Computed values

At the DFT-r2SCAN level, Cu2FeCrS4 (P1) shows a mean atomic volume of 17.4 A^3/atom.

At the DFT-PBE level, rhombohedral BiRbTe₂ (R3̄m) shows a mass density of 5.71 g cm⁻³, a decomposition energy (negative if stable) of -52 meV atom⁻¹ and an energy of cohesion of 2.65 eV/atom.

At the r2SCAN+rVV10 level, tetragonal CuBiGdO₄ (I4mm) shows a highest magnetic moment on any atom of 6.87 Bohr magnetons, a magnetization of 0.00 T and an E(lowest non-FM order) − E(FM) of -42 meV per magnetic atom.

According to r2SCAN+U, monoclinic NiLi₃F₆ (C2/m) has a mean atomic volume of 9.3 A^3/atom.

At the DFT-r2SCAN level, tetragonal IrMo (P4/mmm) shows a mean atomic volume of 14.8 A^3/atom. Experiment gives IrMo (Pmma) a volume of 14.64 Å³/atom (diffraction).

At the a test of r2SCAN+U's magnetic order (no splitting calculated) level, triclinic TiCrSiO₅ (P1̄) shows a mean AM spin splitting at the HSE06 level of 0.000 eV.

At the DFT-r2SCAN level, RhSn (Pm-3m) shows a ΔHf of -0.30 eV/atom.

At the r2SCAN+rVV10 level, rhombohedral AlS (R3m) shows a mean atomic volume of 21.8 A^3/atom.

At the DFT-r2SCAN level, rhombohedral Co₃Fe₅ (R3̄m) shows a mass density of 8.31 g cm⁻³, a decomposition energy (negative if stable) of 2 meV atom⁻¹, an energy of cohesion of 4.87 eV/atom and a density of states at the Fermi energy of 0.24 per eV per atom.

According to DFT-r2SCAN, rhombohedral Sn₄Ti₆Gd (R3̄m) has a mass density of 6.82 g cm⁻³, a decomposition energy (negative if stable) of -39 meV atom⁻¹, an energy of cohesion of 4.60 eV/atom and a density of states at the Fermi energy of 0.57 per eV per atom.

At the DFT-PBE level, Lu2Pt2In (P4/mbm) shows a calculated energy gap of 0.00 eV.

At the DFT-PBE level, tetragonal EuCs₂SiTe₄ (I4̄2m) shows a net magnetic moment μ of 0.88 Bohr magnetons per atom.

According to DFT-r2SCAN, AgScB4S8 (C2) has a ΔHf of -0.69 eV/atom.

At the r2SCAN+rVV10, at 300 K with vibrations level, cubic Cs₂GeF₆ (Fm3̄m) shows a r2SCAN volume at 300 K including vibrational effects of 20.10 A^3/atom. Measurements on Cs2GeF6 (Fm-3m) find a volume of 20.18 Å³/atom (diffraction).

According to DFT-r2SCAN, orthorhombic IrOs₆ (Pnma) has a mass density of 22.55 g cm⁻³, a decomposition energy (negative if stable) of -4 meV atom⁻¹, an energy of cohesion of 7.99 eV/atom and a density of states at the Fermi energy of 0.57 per eV per atom.

According to DFT-r2SCAN, tetragonal Ni₂CsAs₂ (I4/mmm) has a mass density of 5.80 g cm⁻³, a decomposition energy (negative if stable) of 21 meV atom⁻¹, an energy of cohesion of 3.60 eV/atom and a density of states at the Fermi energy of 0.48 per eV per atom.

According to DFT-r2SCAN, orthorhombic ScCoCsTe₃ (Cmcm) has a ΔHf of -1.02 eV/atom.

According to r2SCAN+rVV10, rhombohedral K₃As₇ (R3̄) has a mass density of 3.22 g cm⁻³, a decomposition energy (negative if stable) of 11 meV atom⁻¹ and an energy of cohesion of 2.83 eV/atom.

According to r2SCANh, rhombohedral TiMgO₂ (R3m) has a net magnetic moment μ of 0.00 Bohr magnetons per atom.

According to r2SCAN+U+rVV10, RbVMoCl6 (P-6c2) has a ΔHf of -1.63 eV/atom.

At the DFT-r2SCAN level, monoclinic PdLi₄O₄ (C2/m) shows a mean atomic volume of 9.8 A^3/atom.

According to DFT-r2SCAN, tetragonal Fe₄Ta₇Si₂C₇ (I4mm) has a ΔHf of -0.49 eV/atom.

According to r2SCAN+D4, monoclinic GaI₂Br (P2₁/c) has a mean atomic volume of 39.9 A^3/atom.

At the DFT-r2SCAN level, tetragonal RuSrP (P4/nmm) (spin-unpolarized) shows a mean atomic volume of 24.4 A^3/atom.

At the r2SCAN+rVV10 level, monoclinic Ni₃NaO₆ (C2/m) shows a mass density of 4.36 g cm⁻³, a decomposition energy (negative if stable) of -8 meV atom⁻¹ and an energy of cohesion of 4.50 eV/atom.

At the r2SCAN+U level, Fe3Cr7O16 (Pm) shows a ΔHf of -2.06 eV/atom.

According to DD-r2SCANH, orthorhombic BeSm₂SrO₅ (P222₁) (remark: 4f levels left out) has a calculated energy gap of 6.41 eV.

According to DFT-PBEsol, cubic PtBiSe (P2₁3) has a mean atomic volume of 22.3 A^3/atom.

According to HSE06+D3, Bi2PtO2Se2 (Immm) has a mean atomic volume of 18.6 A^3/atom.

According to DFT-r2SCAN, Zr3Ni2S2 (R-3m) has a net magnetic moment μ of 0.00 Bohr magnetons per atom.

At the DFT-r2SCAN level, Fr2AuBr5 (P4/mmm) (remark: the magnetic order is undecided) shows a highest magnetic moment on any atom of 0.13 Bohr magnetons, a magnetization of 0.00 T, a magnitude of the spin polarization at the Fermi level of 0.0 % and an E(lowest non-FM order) − E(FM) of -4 meV per magnetic atom.

According to DFT-r2SCAN, LiEuCl3 (Pnma) has a highest magnetic moment on any atom of 6.88 Bohr magnetons, a magnetization of 0.75 T and an E(lowest non-FM order) − E(FM) of 1 meV per magnetic atom.